MgLaCu (P-62m): calculated and measured properties

Lattice constant a
- calculated, r2SCAN: 7.628 Å
- measured: 7.732 Å
- measured: 7.725 Å (ZrNiAl type)

Lattice constant c
- calculated, r2SCAN: 4.036 Å
- measured: 4.188 Å (ZrNiAl type)
- measured: 4.179 Å (ZrNiAl type)